We ran vdW-DF-cx on tetragonal Au₆AgIn₂ (100) in P4₂/mnm, No. 136 (4.4 Å slab) (remark: doubtful) and found that its near-Fermi-level density of states (DOS, window half-width ≈ 0.2 eV) is 0.216 states/eV per atom.
We ran r²SCAN+rVV10 on the (11-20) surface of KLiMnCl6 in P312 (9.3 Å film) and found that its magnetic moment is 0.33 μB per atom.
We ran B3LYP on a Lu substitutional on Pb (LuPb) in beta-lead dioxide in P4₂/mnm, No. 136 (25% Lu doping) and found that its computed largest gap near E_F is 0.535 eV, its computed energy of the lowest unoccupied state relative to the highest occupied state is 0.000 eV, its total spin moment m_s of the cell is 1 μ_B and its highest spin moment of any atom is 0.224 μ_B. When undoped PbO2 (β, P42/mnm) is measured, the optical gap is 1.7 eV.
We ran r²SCAN+D3(BJ) on trigonal In₂AlN₃ (101̄0) in P3̄m1, No. 164 (8.2 Å slab) and found that its specific surface energy is 2.55 J/m².
We ran PET-OMAD-S+D3(BJ) (machine-learned potential) on In3GaTe10 in Cm and found that its incompressibility is 31 GPa.
When the (100) surface of Sc2InN3 in Pmmn (9.6 Å film) is calculated with HSE06 hybrid DFT (remark: doubtful: it includes the strain energy of another functional's geometry), the specific surface energy is 2.47 J/m².
When tetragonal Tl₂PdCuF₆ in I4/mmm, No. 139 is calculated with r2SCAN meta-GGA, the near-Fermi-level density of states (DOS, window half-width ≈ 0.4 eV) is 0.302 states/eV per atom.
When monoclinic In₃Al₃N₄As₂ in Cm, No. 8 is calculated with r2SCAN meta-GGA, the near-Fermi-level density of states (DOS, window half-width ≈ 0.4 eV) is 0.070 states/eV per atom.
We ran HSE06 hybrid DFT on neutral Ni on the Cu site (NiCu) (next to 6 Cu and 6 Ni) in trigonal Ni₂Cu₇ in P3̄1m, No. 162 (Ni-rich limit, 27-atom supercell) (remark: doubtful: it includes the strain energy of another functional's geometry) and found that its defect formation energy is 0.29 eV.
When a (112̄0) slab of rhombohedral strontium titanate (SrTiO₃) in R3̄, No. 148 (8.0 Å slab) is calculated with r²SCAN+D3(BJ)-ATM+SOC, the E_vac − E_VBM is 6.01 eV. Experiment gives SrTiO3 (cubic perovskite, Pm-3m) an ionisation energy of 7.5 eV ((001) face, photoelectron spectroscopy).
We ran SCAN+rVV10 on Tl2VF6 in Fm-3m (remark: doubtful: the cell's symmetry or starting geometry may have kept it from a lower structure) and found that its computed band gap E_g is 0.00 eV.
We ran HSE03 on Sc4Ir3 in R-3m and found that its near-Fermi-level density of states (DOS, window half-width ≈ 0.4 eV) is 0.464 states/eV per atom.
When orthorhombic ScSbTe (010) in Pnma, No. 62 (8.1 Å slab) is calculated with HSE06 hybrid DFT (remark: doubtful), the computed band gap E_g is 0.26 eV.
We ran HSE06 hybrid DFT on rhombohedral MgCd₂Zn₂Se₅ in R3m, No. 160 and found that its formation energy is -0.92 eV/atom.
We ran SevenNet-0+D3(BJ) (machine-learned potential) on Pd substituting for Mg in geikielite (MgTiO3) in R-3 (1 in 8) and found that its energy of substitution is 6.00 eV.
We ran rev-vdW-DF2 on SiSbTe2S in P1 and found that its volume per atom is 29.5 Å³ per atom.
When a Ni substitutional on Cu (NiCu) in tetragonal copper indium telluride (CuInTe₂) in I4̄2d, No. 122 (site fraction 1/10) is calculated with r2SCAN meta-GGA, the total spin moment m_s of the cell is 1 μ_B and the highest spin moment of any atom is 0.811 μ_B.
We ran r2SCAN meta-GGA on tetragonal Ti₂MoAu (110) in P4/mmm, No. 123 (4.5 Å slab) and found that its specific surface energy is 1.96 J/m².
We ran HSE06+D3(BJ) on Cu substituting for Se (site 1 of 2) in beta-SeO2 in Pmc21 (1 in 16) (remark: doubtful: it includes the strain energy of another functional's geometry) and found that its energy of substitution is 3.65 eV.
We ran r2SCAN meta-GGA on I substituting for Te (6-fold site) in a sheet of Bi3Te4 (25% I) (remark: doubtful) and found that its work function is 4.43 eV.
When a Ga substitutional on Al (GaAl) in rhombohedral Zr₂Al₂Si₂C₅ in R3̄m, No. 166 (12.5% Ga doping) is calculated with SG4 (remark: doubtful: differences from other cells or methods may come from unequal k-meshes, smearings or other settings), the near-Fermi-level density of states (DOS, window half-width ≈ 0.4 eV) is 0.138 states/eV per atom.
When a S substitutional on O (SO) (site 1 of 3) in orthorhombic CdZn₃O₄ in Pmn2₁, No. 31 (site fraction 1/16) is calculated with r²SCAN+rVV10, the computed largest gap near E_F is 0.863 eV and the computed energy of the lowest unoccupied state relative to the highest occupied state is 0.863 eV. Experiment gives CdZn3O4 (alloy, P63mc) a band gap of 2.46 eV (film, near-band-edge luminescence).
We ran MS-B86bl on Si substituting for N (6-fold site) in wurtsalt ZnZrN2 in P3m1 (1 in 18) and found that its total spin moment m_s of the cell is 0.999 μ_B and its highest spin moment of any atom is 0.205 μ_B.
We ran DFT-LDA on trigonal Pb₂Sn₄S₃Se₃ (101̄0) in P3̄m1, No. 164 (7.2 Å slab) and found that its electron affinity (EA) is 4.59 eV.
When Fe3Co5Pd2 in P3m1 is calculated with r2SCAN meta-GGA, the lattice parameter a is 2.605 angstrom and the c is 20.67 angstrom.
We ran DFT (PBEsol) on a (101) slab of tetragonal zinc aluminum selenide (ZnAl₂Se₄) in I4̄2m, No. 121 (14.6 Å slab) and found that its E_vac − E_VBM is 5.97 eV.
When an Al substitutional on Sn (AlSn) in cubic ZrRu₂Sn in Fm3̄m, No. 225 (site fraction 1/8) is calculated with r2SCAN meta-GGA, the lattice parameter a is 6.415 angstrom, the avg. dopant–NN distance (8 neighbors) is 2.737 angstrom and the relative change in volume per atom is -0.880 %.
When monoclinic BaCaCu₈P₄ in C2/m, No. 12 is calculated with PET-OMat-S (machine-learned potential), the incompressibility is 67 GPa.
We ran HSE06 hybrid DFT on a neutral In vacancy (site 1 of 2) in InGaAlP3 in Pm (24-atom cell) and found that its computed largest gap near E_F is 1.723 eV and its computed energy of the lowest unoccupied state relative to the highest occupied state is 0.000 eV.
We ran HISS on hexagonal ZrMo₂N₃ in P6₃/mcm, No. 193 and found that its near-Fermi-level density of states (DOS, window half-width ≈ 0.4 eV) is 0.374 states/eV per atom.
When orthorhombic Mg₂Rh₃In (100) in Cmmm, No. 65 (11.0 Å slab) is calculated with r2SCAN meta-GGA, the near-Fermi-level density of states (DOS, window half-width ≈ 0.2 eV) is 0.460 states/eV per atom.
When tetragonal Ti₄FeNi in P4/mmm, No. 123 is calculated with EAM (force field), the shear modulus (VRH average) is 37.28 GPa, the isotropic Young's modulus in the Voigt–Reuss–Hill (VRH) scheme is 101.5 GPa, the C11 is 141.1 GPa, the C12 is 115.0 GPa, the C13 is 116.6 GPa and the C33 is 126.8 GPa.